First-principles data

HSE12s gives Y₃PSe₂ (space group No. 12) a calculated band gap of 0.00 eV.
r2SCAN meta-GGA predicts that ordered Sr₀.₅Ca₀.₅SnO₃ (space group No. 38) has a calculated band gap of 3.20 eV.
Experimentally, TiO2 (anatase, I41/amd) has a band gap of 3.2 eV (bulk). HSE06 hybrid DFT gives pyrite-type TiO₂ (space group No. 205) a calculated band gap of 2.89 eV.
HSE06 hybrid DFT gives Mg2AsP7 (space group P1) (+2% biaxial strain in the (001) plane, other dimensions held) a calculated band gap of 1.18 eV.
DFT (PBEsol) predicts that LaPdSiN (space group P4/nmm) has a calculated band gap of 0.00 eV.
HSE06 hybrid DFT gives W₄AlC₂As (space group No. 187) a calculated band gap of 0.00 eV.
HSE06 hybrid DFT predicts that ordered Ge₀.₅Si₀.₅S₂ (space group No. 82) has a calculated band gap of 3.71 eV.
When MoTe2 (P63/mmc) is measured, the band gap is 0.83 eV (2H hexagonal). rVV10 predicts that 2H-MoTe2 (space group P63/mmc) has a calculated band gap of 0.62 eV.
HSE06 hybrid DFT predicts that BeAg₂GeS₄ (space group No. 121) has a calculated band gap of 1.85 eV.
HSE06 hybrid DFT predicts that CdMoN₂ (space group No. 194) has a calculated band gap of 0.00 eV.
DFT (PBEsol) predicts that Hf₃TaN₄ (space group No. 25) (+2.25% [100] uniaxial strain, lateral dimensions fixed) has a calculated band gap of 0.00 eV.
DFT (PBEsol) predicts that CaSnTe₂ (space group No. 123) has a calculated band gap of 0.21 eV.
DFT-LDA gives ordered SnS₁.₇₅Se₀.₂₅ (space group No. 160) (under an applied pressure of 3 GPa) a calculated band gap of 0.71 eV.
Experimentally, unstrained Li3N (P6/mmm) has a band gap of 2.2 eV (300 K). WC predicts that Li₃N (space group No. 221) (+2% [001] uniaxial strain) has a calculated band gap of 0.76 eV.
DFT (PBEsol) gives BaAuAlGe₂ (space group No. 107) a calculated band gap of 0.00 eV.
Measurements on CoSe2 (Pa-3) find a band gap of 0 eV (a metal, no gap). DFT (PBEsol) predicts that orthorhombic CoSe₂ has a calculated band gap of 0.00 eV.
HSE06 hybrid DFT predicts that V₄Ga₂CN (space group No. 164) has a calculated band gap of 0.00 eV.
HSE06 hybrid DFT gives TiRhCuSn (space group No. 216) a calculated band gap of 0.28 eV.
PBEsol+SOC gives Pt₂NiGa (space group No. 123) a calculated band gap of 0.00 eV.
HSE06 hybrid DFT gives SrMgCu₂Hg₂ (space group No. 164) a calculated band gap of 0.00 eV.
BLYP gives PtNi₂Si₄ (space group No. 166) (under an applied pressure of 3 GPa) a calculated band gap of 0.00 eV.
r2SCAN+SOC gives Zr₂BiSb (space group No. 160) a calculated band gap of 0.00 eV.
DSH+SOC gives Pb₃MgSe₂Te₂ (space group No. 160) ((10-10)-plane biaxial strain: +1%) a calculated band gap of 0.36 eV.
SOGGA gives Mg₂Pb₃S₃Se₂ (space group No. 166) a calculated band gap of 0.33 eV.